Calculated properties

crystal & symmetry & method & cell volume per atom [A^3/atom] & experimental value \\
\hline
tetragonal rutile VO2 & - & r²SCAN+rVV10 & 10 & volume = 9.77 Å³/atom (diffraction) \\
YPd5Al2 & I4/mmm & DFT-r2SCAN & 16 & - \\
AgSb2Se3Cl & P21/m & r²SCAN+rVV10 & 25 & - \\
rock-salt CaTe & - & DFT-r2SCAN & 32 & volume = 31.93 Å³/atom (diffraction) \\
TiS & P-6m2, hexagonal & DFT-r2SCAN & 15 & TiS (R-3m): volume = 14.86 Å³/atom (diffraction) \\
NiB & Cmcm & DFT-r2SCAN & 8 & volume = 8.02 Å³/atom (diffraction) \\
CaCN2 & R-3m & DFT-r2SCAN & 15 & volume = 14.54 Å³/atom (diffraction) \\
SnTa2Se4 & R3m, rhombohedral & DFT-PBE & 24 & - \\
Na4BaTe2 & R-3m & r²SCAN+rVV10 & 38 & - \\
TlSbSe2 & P63mc, hexagonal & r²SCAN+rVV10 & 28 & TlSbSe2 (Cmmm): volume = 28.21 Å³/atom (diffraction) \\
Na3F2 & P-3m1, trigonal & DFT-PBE & 17 & - \\
L12 TiIr3 & Pm-3m, cubic & DFT-r2SCAN & 14 & volume = 14.36 Å³/atom (diffraction) \\
BaIn2Ga2 & I4/mmm, tetragonal & DFT-r2SCAN & 27 & - \\
L10 ZrHg & - & DFT-PBEsol & 20 & volume = 20.65 Å³/atom (diffraction) \\
SrPtSi & F-43m, cubic & DFT-r2SCAN & 24 & - \\
YSeF & P63/mmc, hexagonal & DFT-r2SCAN & 21 & YSeF (Pnma): volume = 21.28 Å³/atom (diffraction) \\
LiTaN2 & P-6m2, hexagonal & r²SCAN+rVV10 & 11 & - \\
BaMgAs2O7 & P-1, triclinic & r²SCAN+rVV10 & 14 & - \\
IrAsTe & Pmn21, orthorhombic & DFT-r2SCAN & 21 & - \\
Sr3Ir(CN)3 & P63/m, hexagonal & DFT-r2SCAN & 19 & - \\
LaScSiH & I4/mmm & DFT-r2SCAN & 20 & - \\
BS2 & Cm, monoclinic & DFT-r2SCAN & 23 & BS2 (P21/c): volume = 21.33 Å³/atom (diffraction) \\
HfTiRe & I4mm, tetragonal & DFT-r2SCAN & 18 & - \\
ScWTcRu & F-43m, cubic & DFT-r2SCAN & 15 & - \\
Ac4PbBi3 & Pm-3m, cubic & r²SCAN+rVV10 & 40 & - \\
TlAgI2 & I4/mcm & r²SCAN+rVV10 & 33 & volume = 33.30 Å³/atom (diffraction) \\
LiBa4Nb3O12 & R3m & DFT-r2SCAN & 14 & LiBa4Nb3O12 (P63mc): volume = 13.91 Å³/atom (diffraction) \\
La3BS6 & Cmc21, orthorhombic & DFT-r2SCAN & 25 & - \\
chalcopyrite GaAs0.5P0.5 & I-42d, tetragonal & DFT-r2SCAN & 21 & - \\
Tl2Sn2Te3 & R-3m, rhombohedral & vdW-DF-cx & 32 & - \\
ThTeSe & Pnma, orthorhombic & r²SCAN+rVV10 & 28 & - \\
K2ThI6 & P-31m, trigonal & r²SCAN+rVV10 & 48 & - \\